Compound & Symmetry & System & Functional & Cell volume per atom [Å3/atom] & observed \\
\hline
CsAgH2 & R-3c & - & r²SCAN & 23.7 & - \\
tetragonal Fe$_2$LuGe$_2$ & P4/nmm & - & r²SCAN & 16.1 & - \\
cubic Ni$_3$Zr & Pm$\bar{3}$m & spin polarization neglected & r²SCAN & 12.8 & Ni3Zr (P63/mmc): volume 13.13 Å³/atom (diffraction) \\
monoclinic CaKPS$_4$ & P2$_1$ & - & GGA-PBE & 26.2 & - \\
tetragonal V$_2$NaF$_5$ & I4mm & - & r²SCAN+U & 14.4 & - \\
RbAg2NbS4 & C2 & - & r²SCAN & 28.6 & - \\
Eu2(CO3)F2 & Fmm2 & - & r²SCAN & 13.8 & - \\
hexagonal Tl$_3$La$_5$Br & P6$_3$/mcm & - & GGA-PBE & 32.4 & - \\
orthorhombic TcCa$_2$As$_2$ & Ibam & - & r²SCAN & 24.1 & - \\
cubic Ga$_4$Ta & F$\bar{4}$3m & - & r²SCAN & 17.6 & - \\
α-PbMgNa$_2$ & - & - & r²SCAN & 28.5 & volume 28.75 Å³/atom (293 K, diffraction) \\
tetragonal Ta$_4$N$_5$ & I4/m & - & r²SCAN & 11.2 & - \\
hexagonal Sn$_2$GaCo$_3$ & P6/mmm & - & r²SCAN & 16.3 & - \\
rhombohedral TlGeI$_3$ & R3m & - & r²SCAN & 44.3 & - \\
Eu3AsCl3 & Pm-3m & - & r²SCAN+rVV10 & 29.5 & - \\
trigonal Ru$_2$NiSr$_3$O$_9$ & P$\bar{3}$c1 & - & HSE06 & 12.0 & - \\
monoclinic InCoLi$_2$O$_4$ & P2/c & - & r²SCAN+U & 9.4 & - \\
tetragonal ordered AlAs$_{0.5}$P$_{0.5}$ & I$\bar{4}$2d & - & HSE06 & 21.7 & - \\
rhombohedral Ni$_3$S$_2$ & R$\bar{3}$c & - & r²SCAN & 12.9 & Ni3S2 (R32): volume 13.60 Å³/atom (diffraction) \\
Tl2Zn3Se4 & C222 & - & r²SCAN+rVV10 & 24.6 & - \\
tetragonal SnAu$_2$Mn$_6$ & P4/nmm & - & r²SCAN & 16.2 & - \\
cubic ScLiSi & F$\bar{4}$3m & - & GGA-PBE & 20.5 & - \\
tetragonal GaCs$_2$H$_4$I & I$\bar{4}$2m & - & r²SCAN & 27.1 & - \\
monoclinic PCl$_4$ & Cm & - & r²SCAN+D4 & 32.2 & - \\